At the HISS level, the (112̄0) rhombohedral SnGe₄Se₄Te surface [R3m, no. 160] (4.0 Å film) shows an E_vac − E_VBM of 5.44 eV.
According to PET-MAD-S 1.6 (machine-learned potential), monoclinic La₂AgSi [P2₁/m, no. 11] has a lowest zone-center optical phonon frequency (negative if imaginary) of 55.20 cm-1.
According to HSE06, a neutral V_Ba center in rhombohedral BaLaTe₂ [R3m, no. 160] (28-atom cell, from the pure elements) (remark: doubtful: it includes the strain energy of another functional's geometry) has a formation energy of 1.52 eV.
According to WC, a (101̄1)-cut slab of LaZn₂As₂ (about 10 Å thick (on the ordered crystal's own axes)) has a calculated bandgap of 0.00 eV.
According to DD-r²SCANH, S substituting for Br in LiBr [F-43m] (1 in 27) (remark: doubtful) has a calculated widest band gap in the vicinity of the Fermi level of 4.120 eV. When undoped LiBr (NaCl structure, Fm-3m) is measured, the band gap is 7.6 eV.
At the PET-MAD-S 1.6 (machine-learned potential) level, orthorhombic Ca₃Ag₆Sn₅Si [Fmm2, no. 42] shows a transverse acoustic velocity vT in polycrystalline form of 1.682 km s⁻¹ and a θD^el of 196.4 K.
At the PET-OMat-S (machine-learned potential) level, MgY2Ag [P4/mmm] shows an average volume per atom of 25.6 Å³ per atom.
At the r2SCAN level, a Ge_Al center in L10 titanium aluminide (1 in 16) shows a substitution energy E_sub of -0.24 eV.
At the PBEsol level, NbW6Al [C2/m] shows a density of states N(E) averaged over approximately EF ± 0.4 eV of 0.635 states/eV per atom.
At the r2SCAN level, a Cs_Ba center in cubic Ba₄SrB₃N₆ [Im3̄m, no. 229] (1 in 8) shows a density of states N(E) averaged over approximately EF ± 0.4 eV of 0.404 states/eV per atom.
According to r²SCAN+rVV10, the (112̄0) trigonal RbMgCrF₆ surface [P312, no. 149] (10.5 Å film) has a largest on-site spin moment of 2.549 μB.
According to PBEsol, the (112̄0) hexagonal MgScAu₂Si₂ surface [P6̄m2, no. 187] (8.4 Å film) has a calculated bandgap of 0.00 eV.
At the r2SCAN level, the (100) orthorhombic ordered Mg₀.₅Zn₀.₅O surface [Pna2₁, no. 33] (11.3 Å film) shows a mean nearest-neighbor separation of 1.920 Å, a distance between the top and bottom atomic planes of the slab of 9.344 Å and a separation of the closest pair of atoms of 1.854 Å.
According to TM, the (001) orthorhombic MgYRh surface [Pnma, no. 62] (12.7 Å film) has a vacuum work function of 3.21 eV.
According to PBEsol, a neutral Cᵢ center in monoclinic Hf₅Nb₃CN₇ [Pm, no. 6] (32-atom cell) has a density of states N(E) averaged over approximately EF ± 0.4 eV of 0.338 states/eV per atom.
According to PBEsol, Cu2O [P43212] has an average volume per atom of 12.4 Å³ per atom. Experimentally, Cu2O (Pn-3m) has a volume of 12.97 Å³/atom (diffraction).